First-principles data

Cd2Hg3Se2Te3 [Imm2], (100) surface, 6.8 Å film
functional: PBEsol
⟨dNN⟩: 2.685 Å
height difference between the highest and lowest nuclei in the film: 4.990 Å
separation of the closest pair of atoms: 2.612 Å

gamma-indium monoselenide, two-dimensional (2D) nanosheet, 2-layer slab
functional: r²SCAN+D3(BJ)
EA: 4.49 eV
experiment: InSe (layered, R3m): electron affinity 4.45 eV (few layers)

cubic ordered Si₀.₆₂₅Ge₀.₃₇₅ [P-43m]
functional: PBE
atomic volume: 21.5 Å³/atom

tetragonal HfS₂ (hafnium disulfide) [I-42d], (110) slab, 7.8-Å-thick slab
functional: PBE0@PBE
remark: doubtful: the cells may differ in a second way, such as a distortion that only some of them made, so their differences needn't come from the stated change
EA: 4.08 eV

tetragonal Ca₂Au₂Pb [P4/mbm]
functional: PET-OMAD-S (machine-learned potential)
E_f: -0.69 eV atom⁻¹

tetragonal LiO₄I [I4₁/a], two-dimensional (2D) nanosheet, 1L
functional: PBE+D3(BJ)
orientationally averaged effective hole mass (harmonic average): 2.747 m₀

zinc-blende aluminum phosphide (110) surface, 17.5-Å-thick slab
functional: PBE
⟨dNN⟩: 2.365 Å
height difference between the highest and lowest nuclei in the film: 15.94 Å
separation of the closest pair of atoms: 2.331 Å

monoclinic As₂Se₃ (arsenic selenide) [C2/m], two-dimensional (2D) nanosheet, 2-layer slab
functional: HSE06@PBE
ionization energy: 5.44 eV

monoclinic InCu₇O₄ [C2/m], F substitutional on O (F_O) (4-fold site), 1-in-12 replacement
functional: r2SCAN
ΔE_sub: -0.22 eV

tetragonal GdVO₄ (gadolinium vanadate) [I4₁/amd]
functional: HSE06
largest on-site spin moment: 6.898 Bohr magnetons

HfTi2C3 [P-3m1], (10-10) surface, 10.9 Å film
functional: r2SCAN
theoretical energy gap: 0.00 eV

hexagonal CaAgAs [P-62m]
functional: SevenNet-0 (machine-learned potential)
atomic volume: 21.9 Å³/atom
experiment: volume 21.32 Å³/atom (diffraction)

Al3PAsSb [Cm], (010) surface, 4.1 Å film
functional: LDA
ionization energy: 5.74 eV

PbSn2O3 [Pmmn], sheet, 2 layers
functional: rev-vdW-DF2
EA: 3.19 eV

hexagonal ordered Ta₀.₅Nb₀.₅C [P-6m2], P substitutional on C (P_C) (next to 3 Nb and 3 Ta), 6.25% P-doped, under +1.5% (0001) epitaxial strain
functional: PBE
unit cell dimension a: 3.101 Å
c-axis lattice parameter: 11.57 Å
⟨dNN⟩ (dopant site, 6-fold coordination): 2.439 Å
per-atom volume change ΔV/V0: 1.218 %

YScAlN3 [P3m1], (11-20) surface, 4.8 Å film
functional: HSE06
EA: 2.40 eV

NaC [I41/acd], (110) surface, 7.2 Å film
functional: PBE
EA: 1.55 eV

monoclinic ordered AlP₀.₈As₀.₂ [Cm], neutral Al vacancy (V_Al) (next to 1 As and 3 P), 30-atom host supercell
functional: SCAN
net spin magnetic moment per cell: 3 Bohr magnetons
largest on-site spin moment: 0.309 Bohr magnetons

rhombohedral PtCoOSe (11-20) surface [R3m], 7.9-Å-thick slab
functional: revPBE
WF: 4.69 eV

Sn2SiGe3 [P3m1], (11-20) surface, 4.2 Å film, hydrogen-capped
functional: r2SCAN
theoretical direct gap Eg,dir: 2.209 eV

monoclinic ordered Bi₂S₁.₅Te₁.₅ [C2/m], two-dimensional (2D) nanosheet, 1L
functional: LDA
energy of cleavage: 0.23 J/m^2

CuAu-I Al₀.₅In₀.₅As
functional: LDA
atomic volume: 25.0 Å³/atom

theta-aluminum oxide [C2/m], Zr substitutional on Al (Zr_Al) (4-fold site), 1-in-12 replacement
functional: PBE
net spin magnetic moment per cell: 0.999 Bohr magnetons

trigonal Co₂AlPb₂ [P-3m1]
functional: LDA
remark: without LO-TO splitting
highest phonon wavenumber at q = 0 (without LO–TO splitting): 380 cm-1